Calculated properties

* RbKZn2F6 [P4/mmm]: DFT-PBEsol formation energy per atom -2.54 eV atom⁻¹
* Ba2Cu2PSb [P-6m2, #187], +1% biaxial strain parallel to (0001): DFT-PBEsol a 4.392 Å, c-axis lattice parameter 9.301 Å, mass density 5.927 g/cm3, average nearest-neighbor distance 2.805 Å, shortest center-to-vertex distance in the Ba coordination polyhedron 3.345 Å, maximum first-shell bond length around barium 3.539 Å
* gallium(II) sulfide [R-3m, #166], +1.2% biaxial strain parallel to (0001): SevenNet-0+D3(BJ) (machine-learned potential) (remark: without LO-TO splitting) maximum zone-center phonon frequency (no LO-TO splitting) 329 cm⁻¹; vs measured: GaS (3R rhombohedral R-3m): highest zone-centre phonon 362 cm⁻¹ (film, Raman)
* MnV3 [Cmmm, #65], +1.2% uniaxial strain parallel to [001]: PBE+rVV10L mean atomic volume 12.6 Å^3/atom
* Ge2NbSc [Amm2, #38]: DFT-PBE mean atomic volume 18.3 Å^3/atom
* Mo3Se8V [Pmm2, #25], under +3% shear between [001] and [010]: PBE+D2 electronic density of states near the Fermi level (within about 0.4 eV) 0.284 states/eV per atom
* NbSn2 [Fddd, #70], +1% [010] uniaxial strain, lateral dimensions fixed: DFT (r2SCAN) electronic density of states near the Fermi level (within about 0.4 eV) 0.475 states/eV per atom
* Bi2Cd [I4122, #98]: DFT-PBEsol mean atomic volume 33.1 Å^3/atom